At the HSE06 hybrid DFT level, Ca₂CdAs₂ [Cmc2₁, No. 36] shows a calculated energy gap of 1.55 eV. In experiments on it, the band gap is 1.0 eV (UV/vis absorption).

According to HSE06, on the structure from r²SCAN+U, of the electrons alone, at long wavelengths, Pb2TiVO6 [P4mm] has an index of refraction calculated with HSE06 of 2.317 and a HSE06-calculated refractive-index anisotropy Δn of 0.003.

At the r2SCAN meta-GGA level, Na₆MnO₄ (101̄0) [P6₃mc, No. 186] shows a surface energy of 0.44 J/m².

According to r2SCAN meta-GGA, the (0001) surface plane of barium antimonate (BaSb₂O₆) [P3̄1m, No. 162] has a surface energy of 0.84 J/m².

At the r2SCAN meta-GGA level, NaCd₁₂In [P6̄, No. 174] shows a cell volume per atom of 22.1 Å^3/atom.

At the r²SCAN+U level, CuBe₄O₄F [P3̄m1, No. 164] shows a bulk modulus of 191 GPa.

At the r2SCAN meta-GGA level, the (102) surface of Ti3Mo [Immm] shows a work function Φ of 3.38 eV.

At the r2SCAN meta-GGA level, half-Heusler HfIrSb [F4̄3m, No. 216] shows a cell volume per atom of 20.8 Å^3/atom.

According to r2SCAN meta-GGA, Ti₄VC₄N [I4/m, No. 87] has a maximum local moment m_max of 0.66 μ_B, a μ_0M_s of 0.00 T, a magnitude of the spin polarisation P at the Fermi energy of 0.00 % and an energy of the lowest non-ferromagnetic order relative to the ferromagnetic state of -24 meV per magnetic atom.

According to r2SCAN meta-GGA, germanium(II) oxide (GeO) [R3, No. 146] has a calculated minimum vertical gap between the valence and conduction bands of 2.59 eV.

At the strained cells' stresses (r²SCAN) level, AuInSnTe₄ [I4̄, No. 82] (temperature: 900, bands: hse06, carriers: electrons, doping: 19) shows a longitudinal elastic constant supplied to AMSET of 49 GPa.

According to r2SCAN meta-GGA, ordered Mg₀.₅Hg₀.₅S [P4̄m2, No. 115] has a magnetic moment of 0.00 μB per atom.

According to r2SCAN meta-GGA, Cu₂CdSnSe₂S₂ [C2, No. 5] has a rigidity modulus of 24 GPa and an elastic modulus (E) of 64 GPa.

At the r2SCAN meta-GGA level, Ba₇HfTi₆O₂₁ [R3, No. 146] shows a lowest principal piezoelectric d coefficient (E ∥ polar axis) of 5.2 pC/N, a maximum thickness-shear electromechanical coupling coefficient k² of 64.3 %, a largest transverse piezoelectric stress coefficient e31,f of a film clamped in plane of 8.04 C/m² and a (e31,f²/ε)_max of 69.0 GPa.

At the r²SCAN+rVV10 level, LiSi3As3 [Cmc21] shows a cell volume per atom of 22.2 Å^3/atom.

According to HSE06 hybrid DFT, Li2Cu4TiWTe8 [I-4m2] has a density of 5.46 g/cm^3.

According to r2SCAN meta-GGA, Mg₃B₄O [P3̄m1, No. 164] has a density of 2.89 g/cm^3, a signed distance to the hull of all other phases (positive above) of 22 meV per atom, an atomisation energy per atom of 4.95 eV atom⁻¹ and a DOS at the Fermi level of 0.19 per eV per atom.

At the r2SCAN meta-GGA level, LiCa₂NiN₂ [Pmmm, No. 47] shows a cell volume per atom of 15.1 Å^3/atom.

According to HSE06 hybrid DFT, Zn₂SnGeP₄ [I4̄, No. 82] has a calculated energy gap of 1.88 eV.

According to Boltzmann equation in r²SCAN+rVV10, InSbTe [Pnma, No. 62] (temperature: 300) has an average κL at room temperature (BTE, r2SCAN) of 3.09 W/(m·K), a lowest directional κL at room temperature (r2SCAN, phonon BTE) of 0.74 W/(m·K), a max/min LTC anisotropy at room temperature (DFT-r2SCAN + BTE) of 8.17, a mean fractional phonon linewidth at room temperature from r²SCAN Boltzmann transport calculations of 1.30 % and an off-diagonal share of the lattice thermal conductivity at room temperature from r2SCAN Boltzmann transport of 1.00 %.

According to r²SCAN, static, by perturbation theory, TlPS4 [I-4] has a max. static d_eff (all polarizations parallel) of 118.70 pm/V and a static powder d_eff of 86.88 pm/V.

According to Boltzmann equation in PET-MAD, on a structure that the potential relaxed and DFT didn't, CaSiTeO₆ [P312, No. 149] (temperature: 300) has an isotropic average of the lattice thermal conductivity κl at room temperature from MLP-based BTE calculations of 14.02 W/(m·K), a largest eigenvalue of the κl tensor at room temperature (MLIP + BTE) of 17.65 W/(m·K), a LTC in the most thermally resistive direction at room temperature from the phonon Boltzmann equation with MLIP force constants of 6.78 W/(m·K), a lattice thermal conductivity anisotropy ratio κ_max/κ_min at room temperature (BTE, machine-learned potential) of 2.60, an isotopically pure mean κL at room temperature (MLIP, BTE) of 14.36 W/(m·K) and a mean relative phonon linewidth at room temperature (BTE, machine-learning potential) of 0.83 %.

According to an independent-particle absorption spectrum (r²SCAN, shifted to HSE06's gap), SrV₃O₉ [C222₁, No. 20] has a calculated absorption onset offset E_onset − Eg of 0.06 eV.

According to HSE06 hybrid DFT, AcGaO₃ [R3̄c, No. 167] has a calculated minimum vertical gap between the valence and conduction bands of 4.98 eV.

According to r2SCAN meta-GGA, Mg₆Cd₂SeS₇ (112̄0) [P3m1, No. 156] has a surface energy of 0.54 J/m².

According to r²SCAN+rVV10, Be₂PH [R3̄m, No. 166] has a calculated minimum vertical gap between the valence and conduction bands of 2.79 eV.

According to r²SCAN+rVV10, Ir₃Ge₂Te (100) [P2₁/m, No. 11] has a work function Φ of 4.22 eV.

At the r2SCAN meta-GGA level, zinc-blende ruthenium carbide shows a position of the strongest Raman peak above 50 cm⁻¹ of 583 cm-1, a differential Raman cross-section per unit volume of the most intense peak above 50 cm⁻¹ of 1559.9 10⁻⁹ per cm and steradian, a combined scattering efficiency of all Raman peaks above 50 cm⁻¹ (longitudinal optical phonons omitted) of 1559.9 10⁻⁹ per cm and steradian, a fraction of the total integrated Raman intensity in the strongest peak of 100 % and a maximum phonon frequency ω_max at the Gamma point (no NAC) of 583 cm-1.

According to r²SCAN+U, NbV₃O₈ [Cm, No. 8] has a Λ50 (r2SCAN+U phonon BTE, 300 K) of 36.2 nm and a Γ_4ph/Γ_total of heat-carrying phonons at room temperature (r2SCAN+U, BTE) of 6.9 %.

At the r2SCAN meta-GGA level, BeB₂O₄ [I4̄2d, No. 122] shows a density of 3.42 g/cm^3 and an atomisation energy per atom of 6.52 eV atom⁻¹.

According to r²SCAN+U, GaV3O6F2 [Pmm2] has a rigidity modulus of 93 GPa and an elastic modulus (E) of 237 GPa.

According to r2SCAN meta-GGA, Y2Au2Sn [P42/mnm] has a cell volume per atom of 23.3 Å^3/atom.